Simulation summary

When monoclinic Sn$_3$SiGe$_4$ (space group Cm) (at 2 GPa) is calculated with DFT (PBEsol), the cell volume per atom is 26 Å³ per atom.
When rhombohedral Ca$_2$RhPt$_3$ (space group R-3m) is calculated with DFT (PBEsol) (remark: without LO-TO splitting), the maximum zone-center phonon frequency (no LO-TO splitting) is 245 cm^-1.
We ran hybrid DFT (HSE06) on In4Bi3N (space group P-43m) and found that its calculated bandgap energy is 0.0 eV.
We ran rVV10+SOC on VSnS3Se (space group P3m1) (on the lattice of VPtS3Se) and found that its density of states N(E) averaged over approximately E$_F$ ± 0.2 eV is 0.306 states/eV per atom, its maximum atom-resolved spin moment is 1.150 μ_B and its maximum on-site orbital magnetic moment (absolute value) is 0.013 μ_B.
We ran hybrid DFT (HSE06) on MgSiSe3 (space group R-3) and found that its cell volume per atom is 21 Å³ per atom.
When orthorhombic Nb$_5$Mo (space group Cmmm) (-1.2% uniaxial strain along [010]) is calculated with DFT (r2SCAN), the maximum distance from Mo to its first-shell neighbors is 2.857 Å and the average strain perpendicular to the loading direction is 0.125 %.
When Hf3TaBi2P2 (space group P3m1) is calculated with DFT (PBEsol), the cell volume per atom is 20 Å³ per atom.
We ran DFT (LDA) on orthorhombic MoW$_2$Rh$_5$ (space group Amm2) and found that its density of states N(E) averaged over approximately E$_F$ ± 0.4 eV is 0.772 states/eV per atom.
We ran DFT (r2SCAN) on NaCsSeF6 (space group P312, no. 149) (-1% biaxial strain parallel to (0001)) (remark: without LO-TO splitting) and found that its maximum zone-center phonon frequency (no LO-TO splitting) is 527 cm^-1.
When ZrIn2 (space group Fddd) is calculated with DFT (LDA), the calculated bandgap energy is 0.0 eV.
When tetragonal Rb$_2$SeBr$_4$ (space group I4/mmm) (+2% biaxial strain in the (110) plane) is calculated with SG4, the cell volume per atom is 40 Å³ per atom.
When A15 V$_3$Ge (space group Pm-3n) (-1% uniaxial strain along [001]) is calculated with DFT (r2SCAN), the cell volume per atom is 13 Å³ per atom. Experiment gives unstrained V3Ge (Pm-3n) a volume of 13.48 Å³/atom (diffraction).
When cubic Mo$_6$SnGe (space group Pm-3) is calculated with DFT (PBEsol), the polycrystalline P-wave velocity is 6.260 km s⁻¹, the polycrystalline transverse sound velocity is 3.393 km s⁻¹ and the Debye temperature from elastic constants is 451.5 K.
We ran DFT (PBEsol) on tetragonal OsGa$_3$ (space group P4$_2$/mnm) (remark: without LO-TO splitting) and found that its maximum zone-center phonon frequency (no LO-TO splitting) is 307 cm^-1.
When MoW3O12 (space group P4) is calculated with DFT (PBEsol) (remark: doubtful), the electron effective mass m* is 0.24 m_e.
When orthorhombic YCo$_4$Sn (space group Cmmm) is calculated with PET-OMat-S (machine-learned potential), the shear modulus (VRH average) is 49.33 GPa, the E$_{VRH}$ is 128.1 GPa, the max. Γ phonon freq. (computed cell) is 284.9 cm^-1, the Poisson's ratio (Hill) is 0.299, the polycrystalline P-wave velocity is 4.653 km s⁻¹ and the polycrystalline transverse sound velocity is 2.493 km s⁻¹.
We ran DFT (r2SCAN) on Lu3Zn2Ga (space group P4/mmm) (on the lattice of Y3Zn2Ga) and found that its average nearest-neighbor distance is 3.082 Å and its mean distance between the lutetium site and the 8 closest atoms is 3.088 Å.
When monoclinic Nb$_3$Fe (space group C2/m) is calculated with BEEF-vdW, the calculated bandgap energy is 0.0 eV.
When InGaAl2N4 (space group I-4) (-1.5% biaxial strain in the (001) plane) is calculated with PBEsol on HSE06 bands+SOC, the directionally averaged electron mobility at 300 K is 764.1 cm² V⁻¹ s⁻¹, the mean electron mobility in the plane of strain at 300 K is 793.2 cm² V⁻¹ s⁻¹, the electron mobility perpendicular to the strained plane at 300 K is 705.8 cm² V⁻¹ s⁻¹, the directionally averaged hole mobility at 300 K is 29.45 cm² V⁻¹ s⁻¹, the average hole mobility in the strained plane at 300 K is 32.75 cm² V⁻¹ s⁻¹ and the component of the hole mobility tensor normal to the strained plane at 300 K is 22.84 cm² V⁻¹ s⁻¹.
When trigonal Ni$_2$Zn$_2$Ge (space group P-3m1) is calculated with DFT (r2SCAN), the cell volume per atom is 13 Å³ per atom.
We ran rVV10 on monoclinic In$_2$TeSe (space group Cm) (+2% uniaxial strain along [010]) (remark: doubtful: it relaxed to a cell whose proportions differ from the given one's by over 8%) and found that its lowest q = 0 optical phonon frequency ν$_{opt}$ (minus sign if imaginary) is 47.02 cm^-1.
We ran DFT (PBEsol) on hexagonal ScPtSn (space group P6$_3$mc) and found that its room-temperature resistivity is 45 uOhm cm.
When Zr2SnS2Se4 (space group P3m1) is calculated with MACE-MPA-0+D3(BJ) (machine-learned potential), the lowest q = 0 optical phonon frequency ν$_{opt}$ (minus sign if imaginary) is 17.55 cm^-1.
We ran hybrid DFT (HSE06) on cubic Li$_3$TaSe$_4$ (space group P-43m) and found that its calculated lowest direct bandgap is 3.853 eV.